Crystal, Symmetry, Case, measured, Theory, Remark, Result
CsPCl6, No. 216, -, -, PBEsol, -, Poisson's ratio (Voigt–Reuss–Hill average) 0.341; longitudinal acoustic velocity (polycrystalline average) 1.837 km s⁻¹; vt (polycrystal) 0.903 km s⁻¹; θD from elastic constants 94.47 K
V3CuN, Pm-3m, on the lattice of Co3CuN, -, PBEsol, -, Poisson's ratio (Voigt–Reuss–Hill average) 0.338; longitudinal acoustic velocity (polycrystalline average) 8.935 km s⁻¹; vt (polycrystal) 4.418 km s⁻¹; θD from elastic constants 686.2 K
ScB3N4, P-43m, -, -, SG4, -, Poisson's ratio (Voigt–Reuss–Hill average) 0.387; longitudinal acoustic velocity (polycrystalline average) 10.06 km s⁻¹; vt (polycrystal) 4.321 km s⁻¹; θD from elastic constants 736.5 K
Ta2Pb2O7, No. 227, at the lattice parameters of Ca2Ta2O7, -, PBEsol, -, Poisson's ratio (Voigt–Reuss–Hill average) 0.315; longitudinal acoustic velocity (polycrystalline average) 5.777 km s⁻¹; vt (polycrystal) 3.000 km s⁻¹; θD from elastic constants 426.6 K
AlFeNbMg, No. 216, at the lattice parameters of MgNbRuAl, -, r²SCAN, -, Poisson's ratio (Voigt–Reuss–Hill average) 0.271; longitudinal acoustic velocity (polycrystalline average) 5.186 km s⁻¹; vt (polycrystal) 2.909 km s⁻¹; θD from elastic constants 386.9 K
cubic Laves phase W2Hf, -, at the lattice parameters of TaW2, -, r²SCAN, -, Poisson's ratio (Voigt–Reuss–Hill average) 0.322; longitudinal acoustic velocity (polycrystalline average) 4.984 km s⁻¹; vt (polycrystal) 2.555 km s⁻¹; θD from elastic constants 329.2 K
L12 AgCu3, No. 221, -, -, LDA, -, Poisson's ratio (Voigt–Reuss–Hill average) 0.361; longitudinal acoustic velocity (polycrystalline average) 4.881 km s⁻¹; vt (polycrystal) 2.274 km s⁻¹; θD from elastic constants 331.2 K
YMg, No. 221, at the lattice parameters of MgLa, -, LDA, doubtful, Poisson's ratio (Voigt–Reuss–Hill average) 0.260
Sc4Po3Te, No. 221, -, -, HISS, -, Poisson's ratio (Voigt–Reuss–Hill average) 0.364; longitudinal acoustic velocity (polycrystalline average) 3.531 km s⁻¹; vt (polycrystal) 1.631 km s⁻¹; θD from elastic constants 182.7 K
rock-salt YP, Fm-3m, -, -, LDA, -, Poisson's ratio (Voigt–Reuss–Hill average) 0.227; longitudinal acoustic velocity (polycrystalline average) 6.318 km s⁻¹; vt (polycrystal) 3.754 km s⁻¹; θD from elastic constants 445.3 K
ZnHg2Cd2Te5, No. 119, -, -, PBEsol, -, Poisson's ratio (Voigt–Reuss–Hill average) 0.343; longitudinal acoustic velocity (polycrystalline average) 3.078 km s⁻¹; vt (polycrystal) 1.504 km s⁻¹; θD from elastic constants 156.7 K
FeSi-type AlPd, -, -, -, PBEsol, -, Poisson's ratio (Voigt–Reuss–Hill average) 0.312; longitudinal acoustic velocity (polycrystalline average) 5.809 km s⁻¹; vt (polycrystal) 3.037 km s⁻¹; θD from elastic constants 417.1 K
GaCoRuZr, No. 216, -, -, PBEsol, -, Poisson's ratio (Voigt–Reuss–Hill average) 0.306; longitudinal acoustic velocity (polycrystalline average) 5.844 km s⁻¹; vt (polycrystal) 3.091 km s⁻¹; θD from elastic constants 424.4 K; Fermi velocity averaged over the Fermi surface 3.468 10⁵ m/s
elpasolite InNaCs2F6, -, -, -, LDA+U, -, Poisson's ratio (Voigt–Reuss–Hill average) 0.278; longitudinal acoustic velocity (polycrystalline average) 4.130 km s⁻¹; vt (polycrystal) 2.292 km s⁻¹; θD from elastic constants 300.4 K
CS2, Pa-3, -, -, rev-vdW-DF2, -, Poisson's ratio (Voigt–Reuss–Hill average) 0.300
Li2MoO4, Fd-3m, -, -, PBEsol+U, -, Poisson's ratio (Voigt–Reuss–Hill average) 0.274; longitudinal acoustic velocity (polycrystalline average) 5.579 km s⁻¹; vt (polycrystal) 3.111 km s⁻¹; θD from elastic constants 470.1 K
Cu3MoSe4, No. 215, -, -, PBEsol, -, Poisson's ratio (Voigt–Reuss–Hill average) 0.293; longitudinal acoustic velocity (polycrystalline average) 3.138 km s⁻¹; vt (polycrystal) 1.697 km s⁻¹; θD from elastic constants 204.5 K
CdAuF5, P-1, on the lattice of CaAuF5, -, PBEsol, doubtful, Poisson's ratio (Voigt–Reuss–Hill average) 0.234
rock-salt LaS, Fm-3m, on the lattice of ThS, "unstrained LaS (Fm-3m): Debye temperature = 276 K (calorimetric, low-temperature specific heat)", PBEsol, -, Poisson's ratio (Voigt–Reuss–Hill average) 0.330; longitudinal acoustic velocity (polycrystalline average) 5.518 km s⁻¹; vt (polycrystal) 2.781 km s⁻¹; θD from elastic constants 328.4 K
NbHfBaNaO6, No. 216, -, -, PBEsol, -, Poisson's ratio (Voigt–Reuss–Hill average) 0.259; longitudinal acoustic velocity (polycrystalline average) 6.985 km s⁻¹; vt (polycrystal) 3.982 km s⁻¹; θD from elastic constants 555.9 K
Hf4IrRh3As4, P-43m, -, -, PBEsol, -, Poisson's ratio (Voigt–Reuss–Hill average) 0.339; longitudinal acoustic velocity (polycrystalline average) 4.692 km s⁻¹; vt (polycrystal) 2.315 km s⁻¹; θD from elastic constants 294.2 K
RuNbLiSi, No. 216, -, -, PBEsol, -, Poisson's ratio (Voigt–Reuss–Hill average) 0.288; longitudinal acoustic velocity (polycrystalline average) 6.725 km s⁻¹; vt (polycrystal) 3.671 km s⁻¹; θD from elastic constants 513.1 K
Ba4AsTe3, Pm-3m, -, -, WC, -, Poisson's ratio (Voigt–Reuss–Hill average) 0.290; longitudinal acoustic velocity (polycrystalline average) 3.249 km s⁻¹; vt (polycrystal) 1.765 km s⁻¹; θD from elastic constants 170.6 K
NbTaSrBaO6, No. 216, -, -, PBEsol, -, Poisson's ratio (Voigt–Reuss–Hill average) 0.296; longitudinal acoustic velocity (polycrystalline average) 6.475 km s⁻¹; vt (polycrystal) 3.488 km s⁻¹; θD from elastic constants 489.8 K
HgSrBaGe, No. 216, at the lattice parameters of BaSrHgSn, -, r²SCAN, -, Poisson's ratio (Voigt–Reuss–Hill average) 0.205; longitudinal acoustic velocity (polycrystalline average) 2.743 km s⁻¹; vt (polycrystal) 1.670 km s⁻¹; θD from elastic constants 167.6 K
Cd3GeTe4, Pm-3m, -, -, PBEsol, -, Poisson's ratio (Voigt–Reuss–Hill average) 0.302; longitudinal acoustic velocity (polycrystalline average) 3.571 km s⁻¹; vt (polycrystal) 1.901 km s⁻¹; θD from elastic constants 211.8 K
ScIr2Al, Fm-3m, on the lattice of ScIr2Cd, -, optB86b-vdW, -, Poisson's ratio (Voigt–Reuss–Hill average) 0.248; longitudinal acoustic velocity (polycrystalline average) 4.440 km s⁻¹; vt (polycrystal) 2.570 km s⁻¹; θD from elastic constants 333.1 K
Ca3BaO4, No. 221, -, -, WC, -, Poisson's ratio (Voigt–Reuss–Hill average) 0.247; longitudinal acoustic velocity (polycrystalline average) 6.548 km s⁻¹; vt (polycrystal) 3.795 km s⁻¹; θD from elastic constants 498.2 K
GaYH6, No. 225, -, -, PBEsol, -, Poisson's ratio (Voigt–Reuss–Hill average) 0.319; longitudinal acoustic velocity (polycrystalline average) 5.393 km s⁻¹; vt (polycrystal) 2.783 km s⁻¹; θD from elastic constants 383.8 K
SnS2, No. 227, -, -, r²SCAN, -, Poisson's ratio (Voigt–Reuss–Hill average) 0.230; longitudinal acoustic velocity (polycrystalline average) 4.457 km s⁻¹; vt (polycrystal) 2.641 km s⁻¹; θD from elastic constants 303.4 K
Zn2Ta, No. 227, -, -, PBEsol, -, Poisson's ratio (Voigt–Reuss–Hill average) 0.246; longitudinal acoustic velocity (polycrystalline average) 5.088 km s⁻¹; vt (polycrystal) 2.952 km s⁻¹; θD from elastic constants 401.7 K
NbHf3N, No. 221, -, -, r²SCAN, -, Poisson's ratio (Voigt–Reuss–Hill average) 0.264; longitudinal acoustic velocity (polycrystalline average) 4.996 km s⁻¹; vt (polycrystal) 2.830 km s⁻¹; θD from elastic constants 361.1 K